DFT results

InZnAgSe3 (space group Cm, #8); PBEsol0; theoretical electronic band gap: 1.44 eV
TaCrSr2O6 (space group P4/mbm, #127); GW (G0W0@r²SCAN) (remark: not the ground state); median optical excitation energy: 9.024 eV
GaAlSTeSe (space group P1); r2SCAN; absorption edge at α = 10 μm⁻¹: 2.898 eV; reflectivity at 589 nm: 23.23 %; 589 nm refractive index: 2.861; imaginary part of the refractive index at 589 nm: 0.000; 193 nm refractive index: 1.994; imaginary part of the refractive index at 193 nm: 2.175
InKS2 (space group C2, #5); PBEsol; average volume per atom: 34.0 Å³/atom [experiment: InKS2 (C2/c): volume = 27.91 Å³/atom (diffraction)]
CuNa2F4 (space group P21/c, #14); vdW-DF; average volume per atom: 13.3 Å³/atom [experiment: volume = 12.26 Å³/atom (diffraction)]
SnInCo (space group F-43m, #216); PET-OMat-S (machine-learned potential) (remark: without LO-TO splitting); highest Γ-point phonon frequency: 169 cm⁻¹
C26H17F2NO4 (space group P-1), at 2 GPa; HISS; theoretical direct gap Eg,dir: 3.925 eV
Ni4Pd3Co (space group P4/mmm, #123); r2SCAN; mean density of states in a window of roughly ±0.2 eV centred on EF: 1.153 states/eV per atom; spin polarization P close to the Fermi level: -73.64 %; largest atomic spin magnetic moment: 2.028 μ_B
Sn2SeTe, sheet, +1.2% biaxial strain in its plane; PBEsol; ionisation energy: 4.11 eV
CrSrO4 (space group Pnma, #62); HSE06; theoretical electronic band gap: 4.05 eV [experiment: CrSrO4 (P21/c): band gap = 2.44 eV]
Zn2Ag2Pd (space group R-3m, #166); HSE06; theoretical electronic band gap: 0.00 eV
SnHf5Si2 (space group I4/mcm, #140); r2SCAN; volumetric mass density: 11.44 g cm⁻³; average distance from each atom to its closest neighbor: 2.728 Å; lattice parameter a: 6.999 Å; lattice parameter c: 12.65 Å; average Hf-site bond length (first coordination sphere): 2.966 Å
Sn2SrTe3 (space group P-3m1, #164); PET-OMat-S (machine-learned potential); Voigt–Reuss–Hill shear modulus: 21.90 GPa; E_Hill: 54.73 GPa; stiffness matrix element C11: 62.90 GPa; stiffness matrix element C12: 17.01 GPa; stiffness matrix element C13: 28.01 GPa; stiffness matrix element C33: 56.12 GPa
Sn2NbSSe5 (space group P3m1, #156); rev-vdW-DF2; mean density of states in a window of roughly ±0.2 eV centred on EF: 0.299 states/eV per atom
NbCsI5Cl (space group P1, #1); PBEsol; formation enthalpy: -1.03 eV atom⁻¹
CdTlKSiS4 (space group I222, #23); PBEsol; theoretical electronic band gap: 2.73 eV
GaTi3 (space group I4/mmm, #139), +2% biaxial strain parallel to (001); PET-OMat-S (machine-learned potential); average volume per atom: 16.7 Å³/atom [experiment: unstrained GaTi3 (P63/mmc): volume = 16.54 Å³/atom (diffraction)]
AlLu4Mg3 (space group P4/mmm, #123), ε_biax = +2.4% in the (001) plane, all other strains zero; r2SCAN; mean density of states in a window of roughly ±0.2 eV centred on EF: 0.730 states/eV per atom; strain energy Es: 9.721 meV per atom; average of the two in-plane principal stresses (tension taken as positive): 2.567 GPa
Cu3MoSe4 (space group P-43m, #215); PET-OMat-S (machine-learned potential); K0: 32 GPa
SnRhTe (space group P21/c, #14), ε_biax = +3% in the (010) plane, all other strains zero; r2SCAN; theoretical direct gap Eg,dir: 0.459 eV
Ni3Pd3InSn (space group Pm), +1% biaxial strain in the (010) plane; PBEsol; average volume per atom: 14.3 Å³/atom
HgLi8 (space group I4/mmm, #139); r2SCAN; average volume per atom: 18.5 Å³/atom
SnGe2Br6 (space group C2/m, #12); LDA; me*: 0.35 m_e
CdSnTe2 (space group R3m, #160); MS2; directionally averaged hole effective mass (harmonic mean): 0.394 m_e
La3Pd4Pb4 (space group Immm); PBEsol; formation enthalpy: -0.59 eV atom⁻¹
C2H6Cd (space group P21/c, #14), external pressure of 2 GPa; M08-SO; theoretical direct gap Eg,dir: 6.846 eV
ordered Sn0.2Ge0.8S0.4Te0.6 (space group I4mm, #107); HSE06; theoretical direct gap Eg,dir: 0.394 eV
Mg3AuCa (space group I4mm, #107); MACE-MPA-0 (machine-learned potential); average volume per atom: 25.2 Å³/atom
CuTlBrI (space group P3m1, #156); PET-OMat-S (machine-learned potential); formation enthalpy: -0.54 eV atom⁻¹
CuBaSbTe3 (space group P21/m, #11); SG4; formation enthalpy: -0.62 eV atom⁻¹
Mg3Co2Y (space group P6/mmm, #191); optB86b-vdW; total magnetic moment per atom: 0.21 μB per atom
ordered TaMo0.5W0.5PtAl5 (space group Fmm2, #42), external pressure of 5 GPa; PBEsol; mean density of states in a window of roughly ±0.4 eV centred on EF: 0.411 states/eV per atom